DFT results

We ran r2SCAN+D3(BJ) on 3R-TaSe2 in No. 160 and found that its a is 3.447 Å, its cell parameter along the c axis is 19.30 Å, its density is 8.497 g/cm^3, its average nearest-neighbor distance is 2.591 Å, its shortest Se–neighbor distance in the first coordination shell is 2.590 Å and its longest Se bond length in the first coordination shell is 2.593 Å. In the lab, it shows a = 3.437 Å (3R) and a density of 8.6 g/cm³ (3R). We ran PBEsol on Sb2AsSe in No. 12 (remark: doubtful: the cells may differ in a second way, such as a distortion that only some of them made, so their differences needn't come from the stated change) and found that its a is 6.743 Å, its unit cell dimension b is 4.191 Å and its cell parameter along the c axis is 7.459 Å. When PtCoO2 in R-3m (+1.5% biaxial strain in the (10-10) plane) is calculated with r2SCAN, the a is 2.810 Å, the cell parameter along the c axis is 18.05 Å, the density is 11.40 g/cm^3, the average nearest-neighbor distance is 1.930 Å, the shortest Co–neighbor distance in the first coordination shell is 1.898 Å and the longest Co bond length in the first coordination shell is 1.911 Å. In experiments on unstrained PtCoO2 (delafossite, R-3m), a = 2.82, c = 17.8 Å. When Na2CuAg3Cl6 in No. 5 (-3.6% equibiaxial strain in (100)) is calculated with PBEsol (remark: doubtful), the a is 13.36 Å, the shortest Na–neighbor distance in the first coordination shell is 2.640 Å and the εzz (z normal to the (100) plane) is 5.739 %. When Fr3CsPt2H4 in No. 38 is calculated with HSE06, the a is 6.424 Å, the unit cell dimension b is 6.426 Å, the cell parameter along the c axis is 13.60 Å, the density is 7.077 g/cm^3, the average nearest-neighbor distance is 2.287 Å and the shortest Fr–neighbor distance in the first coordination shell is 3.217 Å. When Tl3Ga3SeS2Te3 in No. 1 (under 1 GPa) is calculated with rVV10, the a is 6.359 Å, the unit cell dimension b is 6.559 Å, the cell parameter along the c axis is 8.706 Å, the density is 6.683 g/cm^3, the average nearest-neighbor distance is 2.556 Å and the shortest S–neighbor distance in the first coordination shell is 2.284 Å. We ran r2SCAN on TaN in No. 109 (+1.6% equibiaxial strain in (001)) and found that its a is 2.952 Å, its cell parameter along the c axis is 10.18 Å, its density is 14.59 g/cm^3, its average nearest-neighbor distance is 2.246 Å, its shortest Ta–neighbor distance in the first coordination shell is 2.246 Å and its longest Ta bond length in the first coordination shell is 2.264 Å. Experimentally, unstrained TaN (hexagonal) has a density of 13.7 g/cm³ (298 K). We ran r2SCAN on Ni5Al in Cmmm (-1.5% uniaxial strain along [001]) and found that its a is 3.544 Å, its unit cell dimension b is 10.57 Å, its cell parameter along the c axis is 3.451 Å, its density is 8.233 g/cm^3, its average nearest-neighbor distance is 2.453 Å and its shortest Ni–neighbor distance in the first coordination shell is 2.443 Å. We ran r2SCAN on WAs2 in No. 12 (+1.2% equibiaxial strain in (010)) and found that its a is 9.181 Å, its unit cell dimension b is 3.321 Å, its cell parameter along the c axis is 7.807 Å, its density is 10.69 g/cm^3, its average nearest-neighbor distance is 2.558 Å and its shortest As–neighbor distance in the first coordination shell is 2.462 Å. When WAs2 (C2/m) is measured, a = 9.079, b = 3.318, c = 7.692 Å (on the paper's own axes). When SrMg2Bi2 in No. 139 is calculated with HSE06, the a is 4.563 Å, the cell parameter along the c axis is 14.88 Å, the density is 5.939 g/cm^3 and the average nearest-neighbor distance is 3.104 Å. We ran r2SCAN on SrAg2Ga in No. 166 and found that its a is 4.588 Å, its cell parameter along the c axis is 16.06 Å, its density is 6.347 g/cm^3, its average nearest-neighbor distance is 2.827 Å, its shortest Ga–neighbor distance in the first coordination shell is 2.701 Å and its longest Ga bond length in the first coordination shell is 2.701 Å. We ran r2SCAN on GeSi2 in No. 164 (+3% equibiaxial strain in (0001)) and found that its a is 4.013 Å, its cell parameter along the c axis is 9.437 Å, its density is 3.250 g/cm^3, its average nearest-neighbor distance is 2.390 Å, its shortest Ge–neighbor distance in the first coordination shell is 2.411 Å and its longest Ge bond length in the first coordination shell is 2.442 Å. When SiGe in P21 (-2% uniaxial strain along [100]) is calculated with r2SCAN, the a is 5.690 Å, the unit cell dimension b is 6.973 Å, the cell parameter along the c axis is 5.828 Å, the density is 4.340 g/cm^3, the average nearest-neighbor distance is 2.395 Å and the shortest Ge–neighbor distance in the first coordination shell is 2.388 Å. We ran r2SCAN on LiMgBO3 in No. 2 and found that its a is 5.052 Å, its unit cell dimension b is 5.134 Å, its cell parameter along the c axis is 5.752 Å, its density is 2.625 g/cm^3 and its average nearest-neighbor distance is 1.568 Å. When YSc3S8 in P1 is calculated with PBEsol, the a is 4.714 Å, the unit cell dimension b is 7.384 Å, the cell parameter along the c axis is 8.025 Å, the density is 3.364 g/cm^3 and the average nearest-neighbor distance is 2.408 Å. When stibnite Sb2S3 in Pnma (+1.5% biaxial strain in the (001) plane) is calculated with r2SCAN+D3(BJ), the a is 11.63 Å, the unit cell dimension b is 3.895 Å, the cell parameter along the c axis is 11.06 Å, the density is 4.503 g/cm^3, the average nearest-neighbor distance is 2.507 Å and the shortest Sb–neighbor distance in the first coordination shell is 2.463 Å. As measured, Sb2S3 (Pnma) has a = 11.282, b = 3.83, c = 11.225 Å (diffraction, on the paper's own axes). As measured, unstrained Sb2S3 (orthorhombic, Pnma) has a density of 4.64 g/cm³. When 1T-HfS2 (+1% equibiaxial strain in (0001)) is calculated with r2SCAN+D3(BJ), the a is 3.656 Å, the cell parameter along the c axis is 5.838 Å, the density is 5.962 g/cm^3, the average nearest-neighbor distance is 2.542 Å, the shortest S–neighbor distance in the first coordination shell is 2.542 Å and the longest S bond length in the first coordination shell is 2.542 Å. In experiments on unstrained HfS2 (P-3m1), the density is 6.03 g/cm³. In experiments on unstrained HfS2 (hexagonal, P-3m1), a = 3.64 Å. When ScPtPdIn in No. 216 (-2.4% equibiaxial strain in (111)) is calculated with r2SCAN, the a is 6.481 Å, the density is 11.27 g/cm^3, the average nearest-neighbor distance is 2.774 Å, the shortest Pd–neighbor distance in the first coordination shell is 2.771 Å, the longest Pd bond length in the first coordination shell is 2.911 Å and the εzz (z normal to the (111) plane) is 2.255 %. We ran r2SCAN on MgAl2O4 spinel and found that its a is 8.078 Å, its density is 3.585 g/cm^3, its average nearest-neighbor distance is 1.919 Å, its shortest Mg–neighbor distance in the first coordination shell is 1.939 Å and its longest Mg bond length in the first coordination shell is 1.939 Å. Experiment gives MgAl2O4 (Fd-3m) a = 8.059 Å (spinel, single crystal) and a density of 3.55 g/cm³ (spinel, given as specific gravity). We ran r2SCAN on Ba4ZnCd in No. 65 (-1.5% equibiaxial strain in (001)) and found that its a is 5.885 Å, its unit cell dimension b is 15.16 Å, its cell parameter along the c axis is 6.021 Å, its density is 4.497 g/cm^3, its average nearest-neighbor distance is 3.524 Å and its shortest Ba–neighbor distance in the first coordination shell is 3.520 Å. We ran r2SCAN+D3(BJ) on TiSnTaSe6 in No. 156 and found that its a is 3.625 Å, its cell parameter along the c axis is 18.50 Å, its density is 6.476 g/cm^3, its average nearest-neighbor distance is 2.614 Å, its shortest Ta–neighbor distance in the first coordination shell is 2.617 Å and its longest Ta bond length in the first coordination shell is 2.619 Å. We ran HSE06+D3 on GeIBr2 in No. 12 (under 4 GPa) and found that its a is 6.545 Å, its unit cell dimension b is 10.91 Å, its cell parameter along the c axis is 7.291 Å, its density is 4.879 g/cm^3, its average nearest-neighbor distance is 2.324 Å and its shortest I–neighbor distance in the first coordination shell is 2.463 Å. When MgPb2Se3 in No. 164 is calculated with PBEsol, the a is 4.157 Å, the cell parameter along the c axis is 10.31 Å, the density is 7.269 g/cm^3, the average nearest-neighbor distance is 2.907 Å, the shortest Mg–neighbor distance in the first coordination shell is 2.796 Å and the longest Mg bond length in the first coordination shell is 2.796 Å. When Cs2La2SSe3 in No. 156 is calculated with r2SCAN, the a is 4.443 Å, the cell parameter along the c axis is 16.60 Å, the density is 4.756 g/cm^3, the average nearest-neighbor distance is 3.159 Å, the shortest La–neighbor distance in the first coordination shell is 2.949 Å and the longest La bond length in the first coordination shell is 3.042 Å. We ran r2SCAN on K4CdAs2 in No. 166 (under 6 GPa) and found that its a is 5.335 Å, its cell parameter along the c axis is 26.12 Å, its density is 3.239 g/cm^3, its average nearest-neighbor distance is 2.829 Å, its shortest Cd–neighbor distance in the first coordination shell is 2.416 Å and its longest Cd bond length in the first coordination shell is 2.416 Å. Experiment gives K4CdAs2 (R-3m) at ambient pressure a = 5.797, c = 27.724 Å (diffraction). We ran r2SCAN on Mo2Si3C5 in No. 160 (+1% equibiaxial strain in (0001)) and found that its a is 3.139 Å, its cell parameter along the c axis is 40.22 Å, its density is 4.880 g/cm^3, its average nearest-neighbor distance is 1.932 Å, its shortest C–neighbor distance in the first coordination shell is 1.897 Å and its longest C bond length in the first coordination shell is 2.117 Å. We ran r2SCAN on AlB2-type MgB2 in No. 191 and found that its a is 3.065 Å, its cell parameter along the c axis is 3.512 Å, its density is 2.670 g/cm^3 and its average nearest-neighbor distance is 2.010 Å. As measured, it has a = 3.086, c = 3.521 Å (hexagonal) and a density of 2.62 g/cm³ (theoretical (X-ray) density). When CaRh3Sn2 in No. 183 is calculated with r2SCAN, the a is 5.791 Å, the cell parameter along the c axis is 4.116 Å, the density is 8.143 g/cm^3 and the average nearest-neighbor distance is 2.705 Å. We ran PBEsol on YAsTe in No. 129 and found that its a is 4.021 Å, its cell parameter along the c axis is 8.940 Å, its density is 6.697 g/cm^3, its average nearest-neighbor distance is 2.972 Å, its shortest As–neighbor distance in the first coordination shell is 2.843 Å and its longest As bond length in the first coordination shell is 3.026 Å. When In4Ga3As7 in No. 160 is calculated with r2SCAN, the a is 4.187 Å, the cell parameter along the c axis is 72.02 Å, the density is 5.435 g/cm^3 and the average nearest-neighbor distance is 2.528 Å. We ran r2SCAN on Pb2SnZnS4 in No. 6 and found that its a is 7.034 Å, its unit cell dimension b is 3.825 Å, its cell parameter along the c axis is 8.803 Å, its density is 5.349 g/cm^3, its average nearest-neighbor distance is 2.502 Å and its lattice parameter β (conventional cell) is 107.7 °. When α-Ga2O3 (+3% [1-100] uniaxial strain) is calculated with r2SCAN, the a is 5.082 Å, the cell parameter along the c axis is 13.37 Å, the density is 6.382 g/cm^3, the average nearest-neighbor distance is 1.919 Å, the shortest Ga–neighbor distance in the first coordination shell is 1.911 Å and the longest Ga bond length in the first coordination shell is 2.128 Å. Experiment gives unstrained Ga2O3 (R-3c) a = 4.982, c = 13.433 Å (powder). Experiment gives unstrained Ga2O3 (α, R-3c) a density of 6.48 g/cm³ (293 K).